Formula  Space group  Case  measured  Theory  Remark  Average volume per atom [Å³/atom]
PbHg5S6  Pm  -  -  SevenNet-l3i5+D3(BJ) (machine-learned potential)  -  26.3
one-dimensional long-period superstructure PdCu3  P4/mmm  at 4.5 gigapascals  PdCu3 (P4mm) at ambient pressure: volume = 12.61 Å³/atom (diffraction)  PBEsol  -  11.9
niobium dioxide  I41/a  -  -  PET-OMat-S (machine-learned potential)  -  12.3
Cs2NaLaCl6  P4/mmm  at 4 GPa  -  PBEsol  -  28.6
Zn3SeTe2  Imm2  -  -  TPSS  -  26.6
In2Ga2N3As  Pmm2  biaxial ε∥ = +0.5%, (100) plane  -  PBEsol  -  15.9
ordered Cs0.5K0.5Cl  R-3m  at 6 gigapascals  -  LDA  -  27.1
ordered Cd0.5Zn0.5Te  R3m  -  -  PBEsol  -  31.0
B2 AuZn  Pm-3m  biaxial ε∥ = +1%, (001) plane  unstrained AuZn (Pm-3m): volume = 15.48 Å³/atom (diffraction)  AM05  -  15.4
SrSc2SnO6  R32  -  -  SevenNet-0 (machine-learned potential)  -  13.4
SnSiS4  P-4m2  -  -  LDA  -  21.7
SnGe2O6  C2  -  -  rSCAN  -  14.7
AlB3N4  Amm2  at 0.5 GPa  -  GFN1-xTB (tight binding)  doubtful: it relaxed to a cell whose proportions differ from the given one's by over 8%  11.6
tellurium  P4/mmm  -  Te (P3221): volume = 33.77 Å³/atom (diffraction)  PBE  -  33.3
VNiSi  P-62m  -  -  PBE  not the ground state  12.3
titanium dioxide  P6222  biaxial ε∥ = -2%, (10-10) plane  unstrained TiO2 (P42/mnm): volume = 10.41 Å³/atom (diffraction)  GFN1-xTB (tight binding)  -  16.7